YInN2 (P4/nmm), -0.8% uniaxial strain along [110]; HSE06@PBE; computed band gap 1.7 eV
Hf2ZrTiO8 (P-42m); HSEsol; computed band gap 5.0 eV
TiMoSeS (P3m1), ε_[11-20] = +0.75%, uniaxial; GGA-PBEsol; computed band gap 0.0 eV
Ga2AlBN4 (Cm), P = 4.5 GPa; HSE; computed band gap 3.0 eV
BAl3N4 (P-43m); HSE; computed band gap 4.7 eV
SrTiO2Se (Pmm2); r²SCAN; computed band gap 1.6 eV
CsHgAs3O6 (R3), +1% (0001) biaxial strain; TPSS; computed band gap 1.6 eV
AuInSeTe (P3m1); GGA-PBE; computed band gap 0.0 eV
KYS2 (R-3m), +1.5% uniaxial strain along [1-100]; HSE06@PBE; computed band gap 3.4 eV; vs measured: KYS2 (R-3m): band gap = 4.01 eV (doped, band edge in photoluminescence excitation)
Ni3Hg2Ga (P4/mmm); GGA-PBE; computed band gap 0.0 eV
orthorhombic BaI2 (Pnma); HSE06@PBE; computed band gap 4.4 eV
TaVMo2O11 (R3m); HSE; computed band gap 2.5 eV